Q: What does r2SCAN give for trigonal MoRuIrO$_{6}$ (space group No. 156) (-2.4% biaxial strain parallel to (0001))?
A: The net magnetization is 0.2 μB/atom.

Task: estimate the PET-OMAD-S+D3(BJ) (machine-learned potential) result for trigonal InGa$_{2}$TeSe$_{2}$ (space group No. 156).
Answer: softest optical mode frequency at q = 0 (negative if unstable) 19.18 cm^-1

Q: What does r2SCAN give for orthorhombic TaGa$_{2}$O$_{4}$ (space group No. 74)?
A: The mean atomic volume is 14 Å^3/atom.

Q: What does HISS give for Sc4SbS2 (space group Cmcm) (-3% biaxial strain in the (001) plane)?
A: The DOS within ~0.4 eV of E$_{F}$ is 0.370 states/eV per atom, the strain energy is 18.39 meV/atom and the mean in-plane normal stress in the tension-positive convention is -4.922 GPa.

Q: What does RPA@r2SCAN give for Ga3BN2P2 (space group P3m1)?
A: The ΔH$_{f}$ is -0.3 eV atom⁻¹.

Q: What does PBEsol give for rhombohedral NiCr$_{2}$SnO$_{6}$ (space group No. 146) (+1.5% biaxial strain parallel to (11-20))?
A: The theoretical energy gap is 0.9 eV.

Q: What does r2SCAN give for monoclinic NbWSe$_{4}$ (space group No. 6)?
A: The DOS within ~0.2 eV of E$_{F}$ is 0.444 states/eV per atom.

Task: estimate the PBEsol result for TiS (space group P-6m2).
Answer: mean atomic volume 14 Å^3/atom
In the lab, TiS (R-3m) shows a volume of 14.86 Å³/atom (diffraction).

Q: What does r2SCAN give for tetragonal MnFe$_{3}$Pt (space group No. 107)?
A: The ΔH$_{f}$ is -0.2 eV atom⁻¹.

Q: What does HSE06 give for NiAuAgIn2 (space group P3m1) (-3% uniaxial strain along [11-20])?
A: The DOS within ~0.2 eV of E$_{F}$ is 0.340 states/eV per atom.

Task: estimate the PBEsol+DMFT result for Hf3Ru4Al (space group R-3m).
Answer: theoretical energy gap 0.0 eV

Task: estimate the HSE06 result for hexagonal ScPd$_{6}$Ge$_{2}$ (space group No. 189).
Answer: ΔH$_{f}$ -0.8 eV atom⁻¹

Task: estimate the r2SCAN+rVV10 result for Ru4NiAl5 (space group C2/m) (+1.5% uniaxial strain along [010]).
Answer: DOS within ~0.2 eV of E$_{F}$ 0.437 states/eV per atom, strain energy 2.856 meV/atom and σ$_{uniaxial}$ (tensile > 0) 4.723 GPa

Q: What does PBEsol give for tetragonal Au$_{8}$Ag (space group No. 139) ([110] axis strained uniaxially by -1%) (remark: doubtful: the k-mesh, or the interpolation on it, may be too coarse)?
A: The strain energy is 0.882 meV/atom and the σ$_{uniaxial}$ (tensile > 0) is -1.679 GPa.

Q: What does r2SCAN give for monoclinic cadmium pyroniobate (space group No. 12)?
A: The ΔH$_{f}$ is -2.4 eV atom⁻¹.

Q: What does LAK give for ilmenite-type zinc metasilicate (space group No. 148)?
A: The theoretical energy gap is 4.9 eV.

Q: What does PBEsol give for trigonal In$_{5}$AlN$_{4}$P$_{2}$ (space group No. 156) ([11-20] axis strained uniaxially by +1%)?
A: The DOS within ~0.4 eV of E$_{F}$ is 0.101 states/eV per atom, the strain energy is 0.461 meV/atom and the σ$_{uniaxial}$ (tensile > 0) is 0.934 GPa.

Task: estimate the MS-B86bl result for CoB4O7 (space group Cmcm) (no spin) (remark: doubtful: it includes the strain energy of another functional's geometry).
Answer: relative energy (reference: run with ferromagnetic initial moments) 1208 meV per Co atom

Task: estimate the r2SCAN result for monoclinic PtNiSi$_{2}$ (space group No. 6) (+1.6% biaxial (001) strain at constant perpendicular cell length).
Answer: average nearest-neighbour interatomic distance 2.347 Å, minimum first-shell distance around Ni 2.273 Å and distance from Ni to its farthest first-shell neighbor 2.846 Å

Q: What does BEEF-vdW give for Ti2PdNiSi4 (space group Pm) (-3.6% uniaxial strain along [010], other dimensions held)?
A: The DOS within ~0.2 eV of E$_{F}$ is 0.403 states/eV per atom, the strain energy is 16.26 meV/atom and the σ$_{uniaxial}$ (tensile > 0) is -10.55 GPa.

Q: What does mTASK give for cubic arsenic (space group No. 221)?
A: The theoretical energy gap is 0.0 eV.
Measurements on As (Cmce) find a band gap of 0.29 eV (quoted from a scanning tunnelling study).

Task: estimate the r2SCAN result for tetragonal Hf$_{2}$Ge (space group No. 140) ([001] axis strained uniaxially by +0.5%).
Answer: strain averaged over the two transverse directions -0.106 %

Task: estimate the PBEsol result for tetragonal MgMnZn$_{2}$N (space group No. 123) (remark: not the ground state).
Answer: net magnetization 0.5 μB/atom

Q: What does PBEsol give for Pt5LiAg2 (space group I4/mmm) (+1.5% biaxial strain in the (001) plane)?
A: The mean atomic volume is 15 Å^3/atom.